crystal, symmetry, case, experiment, theory, remark, result
Rb3TbS3, C2/m, -, -, HSE06 hybrid DFT, 4f levels left out, calculated E_g 3.38 eV
CaCrF6, R-3, -, -, r2SCAN meta-GGA, -, maximum magnetic moment on an individual atom 1.62 μ_B; magnetic polarization J 0.20 T; E(lowest non-FM order) − E(FM) 1 meV per magnetic atom
Ba3P14, R32, -, Ba3P14 (P21/c): volume = 24.94 Å³/atom (diffraction), r²SCAN+rVV10, -, cell volume per atom 26.3 A^3/atom
CsLa2Cl7, Cmcm, -, -, r²SCAN+rVV10, -, cell volume per atom 29.8 A^3/atom
SrCuAu, P-6m2, -, -, r2SCAN meta-GGA, -, cell volume per atom 23.8 A^3/atom
calcite-type manganese carbonate, -, -, -, HSE06 hybrid DFT, -, calculated E_g 5.38 eV
LiScSe2, P2/m, -, -, r²SCAN+rVV10, -, cell volume per atom 20.2 A^3/atom
potassium nonachloroditungstate(III), R32, -, -, r2SCAN meta-GGA, -, net magnetization 0.00 Bohr magnetons per atom
CsScP2O7, P312, -, -, r2SCAN meta-GGA, -, ρ 3.60 g/cm^3; energy relative to competing phases 96 meV atom⁻¹; cohesive energy E_c 5.64 eV/atom
YbTaO3, Pnma, -, -, r2SCAN meta-GGA, -, ρ 10.94 g/cm^3; cohesive energy E_c 6.74 eV/atom; total density of states (TDOS) at E_F 0.43 per eV per atom
MnClF2, I4/mcm, -, -, r²SCAN+U+rVV10, -, ΔE_f -2.19 eV/atom
K3Mn2AuO4, P4/mmm, -, -, r2SCAN meta-GGA, -, ΔE_f -1.49 eV/atom
Ca2CdWO6, P2_1/c, -, -, r²SCAN+U, -, ΔE_f -2.63 eV/atom
Ni2Mn3O8, C2/m, transition: Curie, -, "r²SCAN+U fit to orders, Monte Carlo", -, T_C from J_ij fitted to energies of spin configurations 201 K
K3Zn2F7, I4/mmm, -, -, r2SCAN meta-GGA, -, net magnetization 0.00 Bohr magnetons per atom
cadmium orthotellurate, P2_1/c, -, -, r²SCAN+rVV10, -, calculated E_g 1.38 eV
UReOs, Cmcm, -, -, r2SCAN meta-GGA, -, ρ 18.76 g/cm^3; cohesive energy E_c 7.16 eV/atom; total density of states (TDOS) at E_F 1.22 per eV per atom
arsenic trichloride, P2_12_12_1, -, -, r²SCAN+rVV10, -, ρ 2.75 g/cm^3; energy relative to competing phases -297 meV atom⁻¹; cohesive energy E_c 2.65 eV/atom
VReCl6, P-31m, -, -, r²SCANh, -, ΔE_f -1.32 eV/atom
Ti6CuAgN2, Pmmn, -, -, r2SCAN meta-GGA, -, cell volume per atom 13.7 A^3/atom
TmAu3, P6_3/mmc, -, -, DFT (PBE), -, ΔE_f -0.70 eV/atom
sodium orthogermanate, I-42m, -, -, r2SCAN meta-GGA, -, cell volume per atom 13.8 A^3/atom
Hf5BeTe2, I4/mcm, no spin, -, r²SCAN+rVV10, -, cell volume per atom 19.7 A^3/atom
Ti2Fe2Sn, P4/mbm, "double counting: fixed, kelvin: 600", -, PBEsol+DMFT at 600 K with a fixed double counting, -, magnetic-ion share of the DMFT DOS at the gap edge where that share is smaller (0 if gapless or if a wide band sets the gap) 0.0 %